- PdVSi (Pnma, No. 62): GGA-PBEsol V/N 13.6 Å³ per atom
- AuPd5Sb (P4/mmm, No. 123): PET-MAD-S 1.6 (machine-learned potential) V/N 17.1 Å³ per atom
- tetragonal Mo2N, +0.8% uniaxial strain along [110]: MACE-MPA-0 (machine-learned potential) V/N 12.3 Å³ per atom; vs lab value: unstrained Mo2N (I41/amd): volume 11.76 Å³/atom (diffraction)
- Hf3Rh (Cmcm): PET-OMat-S (machine-learned potential) V/N 19.9 Å³ per atom
- CdPd4O8 (R-3m, No. 166): GGA-PBEsol V/N 13.7 Å³ per atom
- NbW2Mo8 (C2/m), -1.2% biaxial strain in the (001) plane: r²SCAN V/N 15.7 Å³ per atom
- ordered Al0.5Ga0.5N (P3m1, No. 156), +2.4% uniaxial strain along [11-20]: GGA-PBEsol V/N 11.0 Å³ per atom
- BiZn2Pd8 (C2/m, No. 12): GGA-PBEsol V/N 15.1 Å³ per atom
- Zn2PtSc3 (P-3m1, No. 164): MS-B86bl V/N 18.4 Å³ per atom
- Sc2MgO4 (Cmce, No. 64): r²SCAN V/N 11.4 Å³ per atom
- AlSiGe2C3N (Pm, No. 6): r²SCAN V/N 11.2 Å³ per atom
- BiAg3Se4 (Fmm2, No. 42): r²SCAN V/N 28.3 Å³ per atom
- Si2H8NO2P (P2_1/c, No. 14): r2SCAN+D3(BJ)-ATM V/N 11.6 Å³ per atom
- CdPb3Se4 (I4/mmm, No. 139), at 6 GPa: WC V/N 25.2 Å³ per atom
- OsCsBr6 (R-3m, No. 166), at 4 GPa: r²SCAN V/N 30.9 Å³ per atom
- Cd3Hg3S4Te2 (P3m1): r²SCAN V/N 28.8 Å³ per atom
- AlRuTi (Amm2, No. 38), +3% uniaxial strain along [001]: r²SCAN V/N 15.5 Å³ per atom
- CoTi7 (Pm-3, No. 200): GGA-PBEsol V/N 15.3 Å³ per atom
- CoFe2Rh6Ti3 (C2/m, No. 12): GGA-PBEsol V/N 13.1 Å³ per atom
- Mn2YbLiP2 (P-3m1, No. 164): r2SCAN+rVV10 (remark: not the ground state; doubtful) V/N 13.5 Å³ per atom
- PbSnCa2AsP (P4mm, No. 99), +3% biaxial strain in the (001) plane: GGA-PBEsol V/N 27.8 Å³ per atom
- Hg2Cs2Br2I3Cl (Pm, No. 6), +0.8% uniaxial strain along [001]: SevenNet-0 (machine-learned potential) (remark: doubtful: it relaxed to a cell whose proportions differ from the given one's by over 8%) V/N 50.2 Å³ per atom
- Hg6SSeTe4 (P3m1): MACE-MPA-0 (machine-learned potential) V/N 34.4 Å³ per atom
- LiBa4Bi3O12 (Im-3m): MACE-MPA-0 (machine-learned potential) V/N 16.0 Å³ per atom